DFT results

Task: estimate the AM05 result for hexagonal CdS (ε_[0001] = +2%, uniaxial) (remark: doubtful).
Answer: mean electronic relative permittivity 6.127 and long-wavelength refractive index (mean over directions) 2.475
As measured, unstrained CdS (greenockite, P63mc) has a refractive index of 2.506 (at 589 nm). As measured, unstrained CdS (wurtzite, P63mc) has an electronic permittivity of 5.32 (298 K).

Q: What does r2SCAN meta-GGA give for RbBeBr3 (space group #36)?
A: The mean electronic relative permittivity is 2.745 and the long-wavelength refractive index (mean over directions) is 1.657.

Task: estimate the HLE16 result for BaCdO2 (space group #166).
Answer: mean electronic relative permittivity 4.131, long-wavelength refractive index (mean over directions) 2.033 and birefringence (extraordinary less ordinary index) -0.061

Task: estimate the GGA-PBEsol result for ZnAl2SeS3 (space group Cm).
Answer: mean electronic relative permittivity 5.730 and long-wavelength refractive index (mean over directions) 2.394

Q: What does GGA-PBEsol give for Cs3AuI2 (space group I4/mmm) (on the lattice of Rb3AuI2)?
A: The mean electronic relative permittivity is 3.502, the long-wavelength refractive index (mean over directions) is 1.871 and the birefringence (extraordinary less ordinary index) is -0.002.

Task: estimate the r2SCAN+D3(BJ)-ATM result for ordered Cs2PtSTe0.5Se0.5 (space group #8) (pressure: 2 GPa).
Answer: mean electronic relative permittivity 5.764 and long-wavelength refractive index (mean over directions) 2.401

Task: estimate the r2SCAN meta-GGA result for CsRbGeBr4 (space group #107) (-2% (110) biaxial strain) (remark: doubtful).
Answer: mean electronic relative permittivity 4.697 and long-wavelength refractive index (mean over directions) 2.167

Task: estimate the r2SCAN meta-GGA result for K3Na6As2P (space group #71).
Answer: mean electronic relative permittivity 6.224 and long-wavelength refractive index (mean over directions) 2.495

Q: What does r2SCAN+D3(BJ) give for Ga4CO4 (space group #82) (uniaxially strained by +1.5% along [110], zero transverse strain)?
A: The mean electronic relative permittivity is 4.104 and the long-wavelength refractive index (mean over directions) is 2.026.

Task: estimate the GGA-PBEsol result for ordered In0.2Ga0.8N (space group #160) (remark: doubtful).
Answer: mean electronic relative permittivity 6.908 and long-wavelength refractive index (mean over directions) 2.628

Task: estimate the r2SCAN meta-GGA result for Tl3VSe3S (space group #160).
Answer: mean electronic relative permittivity 7.906 and long-wavelength refractive index (mean over directions) 2.812

Task: estimate the GGA-PBEsol result for Mg2KInS4 (space group #121) (constrained to the Mg2AgInS4 lattice).
Answer: mean electronic relative permittivity 4.400, long-wavelength refractive index (mean over directions) 2.098 and birefringence (extraordinary less ordinary index) 0.095

Task: estimate the BLYP result for BaPbF6 (space group #148).
Answer: mean electronic relative permittivity 2.635, long-wavelength refractive index (mean over directions) 1.623 and birefringence (extraordinary less ordinary index) 0.060

Q: What does GGA-PBEsol give for ordered Mg0.25Cd0.75Se0.25Te0.75 (space group #25) (ε_[010] = -2%, uniaxial) (remark: doubtful)?
A: The mean electronic relative permittivity is 7.791 and the long-wavelength refractive index (mean over directions) is 2.791.

Task: estimate the r2SCAN+D3(BJ) result for CuAl2S3Br (space group #8).
Answer: mean electronic relative permittivity 4.822 and long-wavelength refractive index (mean over directions) 2.196

Task: estimate the r2SCAN meta-GGA result for NaCuC2 (space group #123) (ε_[100] = +1%, uniaxial) (remark: doubtful).
Answer: mean electronic relative permittivity 4.519 and long-wavelength refractive index (mean over directions) 2.126

Task: estimate the GGA-PBEsol result for Sc3InYN5 (space group Imm2) (remark: doubtful).
Answer: mean electronic relative permittivity 10.46 and long-wavelength refractive index (mean over directions) 3.233

Q: What does GGA-PBEsol give for YCuO2 (space group #12)?
A: The mean electronic relative permittivity is 5.062 and the long-wavelength refractive index (mean over directions) is 2.250.

Task: estimate the r2SCAN meta-GGA result for MgGeP2 (space group #122).
Answer: mean electronic relative permittivity 8.383 and long-wavelength refractive index (mean over directions) 2.895

Task: estimate the AM05 result for TeSeO6 (space group #148) (ε_[0001] = +2.4%, uniaxial) (remark: doubtful).
Answer: mean electronic relative permittivity 6.204 and long-wavelength refractive index (mean over directions) 2.491

Task: estimate the DFT-LDA result for CsSnCO3F (space group P-6m2).
Answer: mean electronic relative permittivity 3.794, long-wavelength refractive index (mean over directions) 1.948 and birefringence (extraordinary less ordinary index) -0.141

Task: estimate the SOGGA result for Rb2CaMgAs2 (space group #115) (constrained to the Rb2CaMgSb2 lattice) (remark: doubtful).
Answer: mean electronic relative permittivity 7.188 and long-wavelength refractive index (mean over directions) 2.681

Task: estimate the r2SCAN+D3(BJ) result for beta-Si3N4 (space group #176) (ε_[11-20] = -1.5%, uniaxial).
Answer: mean electronic relative permittivity 4.000 and long-wavelength refractive index (mean over directions) 2.000
Experimentally, Si3N4 (β, P63/m) has a refractive index of 2.11 (at 589 nm, greatest principal value, depends strongly on additives or impurities). Experimentally, unstrained Si3N4 (P63/m) has an electronic permittivity of 4.

Q: What does GGA-PBEsol give for Mg3CdZn2Se6 (space group P1)?
A: The mean electronic relative permittivity is 5.946 and the long-wavelength refractive index (mean over directions) is 2.438.